Simulation summary

Compound	Symmetry	Case	Theory	Result	expt.
LiH₃N₃C₃O₃Cl	#160	-	DFT (r2SCAN)	unit-cell parameter a 7.725 Å; volumetric mass density 1.744 g/cc; mean nearest-neighbor separation 1.253 Å	a = 7.708, c = 9.448 Å (298 K, diffraction)
Ag₂MgSrZn₂	#164	-	DFT (r2SCAN)	unit-cell parameter a 4.540 Å; c lattice constant 7.286 Å; volumetric mass density 5.852 g/cc; mean nearest-neighbor separation 2.814 Å	-
Zr3S4Te2	P-3m1	at 6 GPa	r²SCAN+rVV10	unit-cell parameter a 3.662 Å; c lattice constant 17.41 Å; volumetric mass density 5.397 g/cc; mean nearest-neighbor separation 2.603 Å; shortest bond length from Te to its first coordination sphere 2.865 Å; longest center-to-vertex distance in the Te coordination polyhedron 2.865 Å	-
β-strontium cyanamide	-	-	DFT (r2SCAN)	unit-cell parameter a 3.974 Å; c lattice constant 15.13 Å; volumetric mass density 3.073 g/cc; mean nearest-neighbor separation 1.582 Å	a = 3.973, c = 15.028 Å (293 K, diffraction)